Computed values

In experiments on P4S3 (Pnma), the volume is 24.29 Å³/atom (diffraction). At the revTPSS level, α-P4S3 (remark: it relaxed far from the starting structure) shows an atomic volume of 42 Å³ per atom.
At the BLYP level, Ti5Si3 in P63/mcm shows a magnetic moment of 0.0 Bohr magnetons per atom.